Crystal & Space group & Case & Functional & Remark & Calculated band gap E$_{g}$ [eV] & measured \\
\hline
tetragonal Ru$_{4}$GeSi & P4/mmm, No. 123 & - & r²SCAN & - & 0.00 & - \\
orthorhombic BaInAl$_{2}$Ge & Imm2, No. 44 & - & HSE06 & - & 0.00 & - \\
ScCu2GaO4 & P-3m1 & +2.25% biaxial strain in the (0001) plane, other dimensions held & HSE06 & - & 2.24 & - \\
monoclinic LaSbO$_{4}$ & C2/c, No. 15 & - & HSE06 & - & 4.16 & - \\
Br2 I1 Li1 & R-3m, rhombohedral & - & DD-RSH-CAM & - & 2.47 & - \\
Ta3W & Fm-3m & on the lattice of V3W & HSE06 & - & 0.00 & - \\
tetragonal Ni$_{5}$Cu & P4/mmm, No. 123 & at the lattice parameters of Ni$_{5}$Ag & r²SCAN & - & 0.00 & - \\
In3AuO6 & P-1 & - & DD-RSH-CAM & - & 3.30 & - \\
tetragonal CdS & P4$_{2}$/mnm, No. 136 & - & WC & - & 1.13 & CdS (P63mc): band gap = 2.45 eV (298 K) \\
orthorhombic Mg$_{2}$Zn$_{2}$STe$_{3}$ & Pmm2, No. 25 & +3% strain along the [100] axis, no transverse cell relaxation & HSEsol & - & 1.95 & - \\
tetragonal SiTe$_{2}$ & I$\bar{4}$2d, No. 122 & - & HSE06 & - & 1.75 & - \\
chalcopyrite AgGaS$_{2}$ & - & - & r2SCAN0+SOC & - & 3.23 & band gap = 2.76 eV (298 K) \\
orthorhombic Ga$_{3}$AlAs$_{2}$Sb$_{2}$ & Pmm2, No. 25 & - & optPBE-vdW & - & 0.00 & - \\
monoclinic Rb$_{2}$PdHg$_{2}$Cl$_{8}$ & C2/m, No. 12 & - & r²SCAN & - & 2.02 & - \\
orthorhombic ScGeNO$_{2}$ & Imma, No. 74 & - & TASK & - & 2.28 & - \\
orthorhombic Ga$_{2}$NSb & Pmc2$_{1}$, No. 26 & at a pressure of 8 GPa & HSEsol+SOC & - & 0.00 & - \\
Hf2MoPd & Fm-3m & - & sX-LDA & - & 0.00 & - \\
monoclinic Be$_{2}$SnGeP$_{2}$As$_{2}$ & C2, No. 5 & - & HSE06 & - & 1.33 & - \\
rhombohedral HgCdSe$_{2}$ & R3m, No. 160 & - & HISS+SOC & - & 0.69 & - \\
trigonal TeAsI & P3m1, No. 156 & - & HSE06+D3(BJ) & - & 1.42 & - \\
BaMgO2 & P4/nmm & - & B3PW91 & - & 4.51 & - \\
Ag2ScInS4 & I-4 & +3.6% shear strain between [001] and [100] & PBEsol & - & 1.43 & - \\
monoclinic Be$_{2}$Sn$_{2}$P$_{3}$As & C2, No. 5 & biaxial ε$_{∥}$ = +1.2%, (001) plane & HLE17 & - & 1.39 & - \\
ZnSiP2 & Pna21 & - & r2SCAN+D3(BJ) & - & 1.76 & ZnSiP2 (chalcopyrite, I-42d): band gap = 2.13 eV (300 K, pseudodirect, undoped) \\
monoclinic CdMgZnSSe$_{2}$ & Cc, No. 9 & ε_[010] = +1.5%, uniaxial & HSE06 & - & 2.64 & - \\
ZnGeP2 & P-4m2 & +2% biaxial strain in the (001) plane & LDA & doubtful: the gap is so narrow that the bands may be crossed or inverted & 0.02 & unstrained ZnGeP2 (I-42d): band gap = 2.2 eV \\
tetragonal Ga$_{2}$Te$_{5}$ & I4/m, No. 87 & ε_[001] = +1.2%, uniaxial & DD-r2SCANH+SOC & - & 1.56 & Ga2Te5 (I4/m): smallest direct gap = 1.36 eV (film, optical absorption corrected for scattering) \\
rhombohedral Ba$_{3}$Lu$_{4}$O$_{9}$ & R3, No. 146 & - & HSEsol & - & 4.89 & band gap = 5.64 eV (powder, diffuse reflectance) \\
rhombohedral Al$_{6}$WO$_{12}$ & R$\bar{3}$, No. 148 & - & r2SCAN+D3(BJ)-ATM & - & 3.58 & - \\
monoclinic Sr$_{6}$SSe$_{3}$Te$_{2}$ & C2/m, No. 12 & - & EV93 & - & 2.35 & - \\
Ca2BiSbO6 & R-3 & - & DD-RSH-CAM & - & 4.73 & - \\
monoclinic Ga$_{4}$SiO$_{8}$ & C2/m, No. 12 & biaxial ε$_{∥}$ = +1.5%, (001) plane & HSE06 & - & 4.38 & - \\